First-principles data

We ran rev-vdW-DF2 on Mg3Hf2TiIr3Ga3 [Imm2] (remark: doubtful: it includes the strain energy of another functional's geometry) and found that its E_mix (ref. MgTiIrGa and MgHfIrGa, both F-43m) is -4.711 meV/atom.

We ran PBEsol on tetragonal BiGaO2S [P4mm] and found that its static εr is 27.

When VS2 [P63mc] is calculated with r2SCAN+D3(BJ), the mean density of states in a window of roughly ±0.2 eV centred on EF is 0.359 states/eV per atom, the spin polarization near the Fermi level is 63.82 % and the maximum spin magnetic moment on a single atom is 1.100 μ_B.

We ran PET-OMAD-S (machine-learned potential) on tetragonal Ag2InBSe4 [I-4] and found that its ΔEf is -0.2 eV per atom.

We ran PBEsol on Ta4CN3 [P2/m] and found that its volume is 11 Å^3/atom.

We ran PET-OMat-S (machine-learned potential) on tetragonal germanium disulfide [I-42d] and found that its lowest ω_opt(Γ) (< 0 if imaginary) is 86.14 1/cm.

When rhombohedral CaMg2WO6 [R3] is calculated with PET-OMAD-S (machine-learned potential), the G_Hill is 65.68 GPa, the Young's modulus (Voigt–Reuss–Hill average) is 168.3 GPa, the single-crystal elastic constant C11 is 234.6 GPa, the single-crystal elastic constant C12 is 101.0 GPa, the single-crystal elastic constant C13 is 68.29 GPa and the single-crystal elastic constant C33 is 215.5 GPa.

We ran HSE06 on monoclinic indium vanadate [C2/m] and found that its cell length a is 10.29 Å, its cell parameter along the b axis is 9.427 Å, its c-axis lattice parameter is 7.042 Å, its crystallographic density Dx is 4.616 g/cm³, its average nearest-neighbor distance is 1.759 Å and its lattice angle β of the conventional cell is 104.7 deg. Experiment gives it a = 10.271, b = 9.403, c = 7.038 Å (powder X-ray diffraction, on the paper's own axes). Experiment gives InVO4 (phase not stated) a density of 4.61 g/cm³ (crystalline phase).

When 1T-palladium diselenide (P = 5 GPa) is calculated with HSE06, the theoretical energy gap is 0.0 eV. When PdSe2 (layered pentagonal, Pbca) at ambient pressure is measured, the band gap is 0.5 eV (optical transmission and reflection).

When cubic Ti6PdCu [Pm-3] is calculated with HSE06, the mean density of states in a window of roughly ±0.2 eV centred on EF is 0.634 states/eV per atom.

We ran r2SCAN+rVV10+SOC on rhombohedral Mg2Hg5S7 [R3m] and found that its theoretical minimum direct band gap is 0.372 eV.

When α-quartz silica ([1-100]–[0001] shear strain: +4.5%) is calculated with LDA, the theoretical minimum direct band gap is 6.003 eV. Experimentally, unstrained SiO2 (P42/mnm) has an optical gap of 8.75 eV (single crystal, 290 K, optical absorption threshold).

When cubic Pt6Ag2B [Fm-3m] is calculated with HSE06 (remark: doubtful), the mean density of states in a window of roughly ±0.2 eV centred on EF is 0.657 states/eV per atom.

We ran r2SCAN on monoclinic Sr2MgTeO6 [C2/m] and found that its volume is 12 Å^3/atom.

When trigonal Sc3Y2GaN6 [P3m1] is calculated with PBEsol, the harmonic mean of the directional hole effective masses is 0.347 m₀, the G_Hill is 47.50 GPa, the Young's modulus (Voigt–Reuss–Hill average) is 128.7 GPa, the single-crystal elastic constant C11 is 184.2 GPa, the single-crystal elastic constant C12 is 141.6 GPa and the single-crystal elastic constant C13 is 121.2 GPa.

We ran MS1 on trigonal In3NPSb [P3m1] and found that its ΔEf is 0.2 eV per atom.